Calculations on ordered Cd0.125Hg0.375Zn0.5Se in P3m1, no. 156 (+1.6% biaxial strain in the (10-10) plane) with DFT (PBEsol) yield a mean atomic volume of 25.8 Å^3/atom.
With r2SCAN meta-GGA, we obtain for SrMg4Ag5 intermetallic in P4/mmm, no. 123 a mean atomic volume of 20.1 Å^3/atom.
Calculations on NiInSn intermetallic in R3m, no. 160 with DFT (PBEsol) yield a mean atomic volume of 19.6 Å^3/atom.
With SevenNet-0 (machine-learned potential), we obtain for silver orthotellurate in R-3, no. 148 (remark: doubtful: it relaxed to a cell whose proportions differ from the given one's by over 8%) a mean atomic volume of 15.5 Å^3/atom.
Calculations on Hf2Mn3Fe intermetallic in R-3m, no. 166 with SevenNet-l3i5 (machine-learned potential) yield a mean atomic volume of 14.3 Å^3/atom.
Calculations on Cr2Ru5Rh5 intermetallic in P4mm, no. 99 (P4mm order with 62% unlike pairs) with DFT (PBEsol) yield a mean atomic volume of 13.1 Å^3/atom.
With PET-OMat-S (machine-learned potential), we obtain for the indium cobalt gallium fluoride InCoGaF6 in C2, no. 5 a mean atomic volume of 16.7 Å^3/atom.
With SevenNet-0 (machine-learned potential), we obtain for the tungsten cobalt boride W2CoB2 in P4/mbm, no. 127 a mean atomic volume of 10.5 Å^3/atom. In the lab, W2CoB2 (Immm) shows a volume of 10.26 Å³/atom (diffraction).
Calculations on MnPd2In intermetallic in I4/mmm, no. 139 with MACE-MPA-0 (machine-learned potential) (remark: doubtful: it relaxed to a cell whose proportions differ from the given one's by over 8%) yield a mean atomic volume of 16.4 Å^3/atom.
Calculations on Si2CSn in Pmm2, no. 25 (at 3 GPa) with PET-OMat-S (machine-learned potential) yield a mean atomic volume of 17.0 Å^3/atom.
With r2SCAN meta-GGA, we obtain for YZnAl in P63/mmc a mean atomic volume of 20.7 Å^3/atom.
With HSE06 hybrid DFT, we obtain for Nb4Ta3Mo2 in P-3m1 (at 6 GPa) a mean atomic volume of 16.8 Å^3/atom.
With HSE06 hybrid DFT, we obtain for Zn2SbNi3O8 in R-3m (remark: not the ground state) a mean atomic volume of 10.7 Å^3/atom.
With SevenNet-0 (machine-learned potential), we obtain for Ca2VRh3 intermetallic in R-3m, no. 166 a mean atomic volume of 18.2 Å^3/atom.
With HSE06 hybrid DFT, we obtain for FePt3Cu2 in P4/mmm a mean atomic volume of 13.8 Å^3/atom.
With DFT (PBEsol), we obtain for the potassium copper titanium selenide K2Cu2TiSe4 in C222, no. 21 a mean atomic volume of 23.7 Å^3/atom.
Calculations on LaCo2Ga2 intermetallic in P4/nmm, no. 129 with HSE06 hybrid DFT yield a mean atomic volume of 16.9 Å^3/atom.
Calculations on Cu2CdSiSe2Te2 in C2, no. 5 with PET-OMAD-S (machine-learned potential) yield a mean atomic volume of 24.5 Å^3/atom.
Calculations on KNaLiNiO2 in I-4m2, no. 119 with PET-OMat-S (machine-learned potential) yield a mean atomic volume of 15.4 Å^3/atom.
Calculations on the hafnium gallium carbide Hf2GaC in R3m, no. 160 with SOGGA11 yield a mean atomic volume of 17.0 Å^3/atom.
Calculations on γ-Ge3N4 in Fd-3m with r2SCAN meta-GGA yield a mean atomic volume of 9.9 Å^3/atom.
Calculations on TaMnPd6 intermetallic in P4/mmm, no. 123 (at 10 GPa) with OFR2 yield a mean atomic volume of 14.1 Å^3/atom.
With PET-OMAD-S (machine-learned potential), we obtain for BaSr3Cd4Bi4S2 in Amm2 (at 3 GPa) a mean atomic volume of 29.0 Å^3/atom.
With PET-OMat-S (machine-learned potential), we obtain for La5P4Sb in C2/m a mean atomic volume of 29.1 Å^3/atom.
Calculations on PbCd4S3Se2 in I4mm, no. 107 with DFT (PBEsol) yield a mean atomic volume of 22.1 Å^3/atom.
With r2SCAN meta-GGA, we obtain for HoSb2O4Cl in P4/mmm a mean atomic volume of 15.6 Å^3/atom.
Calculations on V3IrN in Pm-3m with DFT (PBEsol) yield a mean atomic volume of 11.6 Å^3/atom.
Calculations on Rb2SrCdSb2 in P-4m2 with r2SCAN meta-GGA yield a mean atomic volume of 39.2 Å^3/atom.
With MACE-MPA-0 (machine-learned potential), we obtain for Li2Ba7Sn2P12O40 in P-1, no. 2 a mean atomic volume of 15.4 Å^3/atom.
With PET-OMat-S (machine-learned potential), we obtain for TaTi3C2V2 in Pmm2, no. 25 a mean atomic volume of 14.2 Å^3/atom.
Calculations on LiHSe in Cc with r2SCAN meta-GGA yield a mean atomic volume of 18.1 Å^3/atom.
Calculations on the ruthenium hafnium carbide Ru2Hf2C3 in C2/m, no. 12 (+2.25% uniaxial strain along [001]) with DFT (PBEsol) yield a mean atomic volume of 12.4 Å^3/atom.